Computed values

| crystal | space group | case | method | remark | result | lab value |
|---|---|---|---|---|---|---|
| TaV3C2N2 | P3m1 | - | DFT-PBEsol | - | C33 643.3 GPa; C44 231.6 GPa; isotropic Poisson ratio (VRH) 0.242; longitudinal sound speed in the polycrystalline material 8.299 km s⁻¹; transverse sound velocity v_t of the polycrystalline aggregate 4.843 km s⁻¹; Debye temperature Θ_D from the average sound velocity 758.4 K | - |
| Cu2HgGeSe3Te | Cm | - | DFT-PBEsol | - | average volume per atom 24.0 Å³ per atom | - |
| RhNiHg2 | P4/mmm | - | DFT (LDA) | - | average volume per atom 15.4 Å³ per atom | - |
| HfZrTiS6 | R3 | - | SCAN+rVV10 | - | calculated electronic band gap 0.84 eV | - |
| Ti2MoNi | Fm-3m | - | DFT-r2SCAN | - | D_calc 7.235 g cm⁻³; mean NN distance 2.652 Å; a 6.126 Å; mean distance between the nickel site and the 8 closest atoms 2.652 Å | - |
| Al4Sb3As | R-3m | - | DFT-r2SCAN | - | frequency of the lowest Γ-point optical mode (negative values denote imaginary frequencies) 57.67 1/cm | - |
| Mn3Zn2Al | Cmmm | - | PET-OMat-S (machine-learned potential) | - | polycrystalline shear modulus in the Voigt-Reuss-Hill approximation 67.10 GPa; Young's modulus (Voigt–Reuss–Hill average) 164.4 GPa; isotropic Poisson ratio (VRH) 0.225; longitudinal sound speed in the polycrystalline material 5.339 km s⁻¹; transverse sound velocity v_t of the polycrystalline aggregate 3.179 km s⁻¹; Debye temperature Θ_D from the average sound velocity 440.6 K | - |
| MnReAl10 | Imm2 | - | r²SCAN+rVV10 | - | formation energy from the elements -0.16 eV per atom | - |
| RbCuO | Cmcm | - | DFT-HSE06 | - | average volume per atom 24.3 Å³ per atom | RbCuO (I4/m): volume 22.12 Å³/atom (diffraction) |
| ScAsO4 | Cmmm | - | AK13 | - | electron effective mass m* 0.44 m0 | - |
| Na3Sr3AsSb2 | P-62m | - | DFT-PBEsol | doubtful | relative permittivity ε_r (electronic contribution, averaged over directions) 9.346; orientationally averaged refractive index in the long-wavelength limit 3.057 | - |
| HfSnS2Se2 | Cm | -3% strain applied along the [001] axis | GAM | - | DOS near E_F (about ±0.2 eV) 0.085 states/eV per atom | - |
| Y3ScC2Te2 | P3m1 | - | DFT-PBEsol | - | frequency of the lowest Γ-point optical mode (negative values denote imaginary frequencies) 73.20 1/cm; phonon-induced electrical resistivity parallel to the basal plane at 300 K 47.94 μΩ·cm; phonon-limited electrical resistivity ρ_c at 300 K 223.1 μΩ·cm; EPC constant λ 0.299; mean free path of electrons at 300 K 6.379 nm | - |
| PdAg7 | Fm-3m | - | DFT-HSE06 | - | formation energy from the elements -0.05 eV per atom | - |
| InAlSe2Te | Cm | - | r²SCAN+D3(BJ) | - | a 6.920 Å; length of lattice vector b 3.859 Å; c-axis length 9.743 Å; D_calc 5.455 g cm⁻³; mean NN distance 2.603 Å; angle β between the conventional lattice vectors a and c 90.19 deg | - |
| TaRu3 | I4/mmm | - | DFT-HSE06 | - | calculated electronic band gap 0.00 eV | - |
| Hf4MoPd | P4/mmm | - | DFT-r2SCAN | - | average volume per atom 19.2 Å³ per atom | - |
| Ca2AlAsO6 | Fm-3m | - | DFT-r2SCAN | doubtful | reciprocal of the direction-averaged inverse hole effective mass 0.951 m0 | - |
| Ca2AuPd | P4/mmm | - | DFT-HSE06 | - | calculated electronic band gap 0.00 eV | - |
| Ba3PtO4 | I4/mmm | +1% biaxial strain parallel to (001), zero out-of-plane strain | DFT-PBEsol | - | strain-induced change in total energy 3.619 meV per atom; average in-plane stress (tensile positive) 3.201 GPa | - |
| Tl2H2I3Br | Fmm2 | -1% biaxial strain in the (001) plane | DFT-HSE06 | - | calculated electronic band gap 2.83 eV | - |
| 1T-PtS2 | - | - | HSE06+D3(BJ) | - | average volume per atom 17.0 Å³ per atom | volume 18.26 Å³/atom (diffraction) |
| Y2Pt3PdSi2 | P3m1 | - | PET-OMAD-S (machine-learned potential) | without LO-TO splitting | ω_max(Γ) 289 1/cm | - |
| NbSe2H | R3m | - | RPA@r²SCAN | - | formation energy from the elements -0.82 eV per atom | - |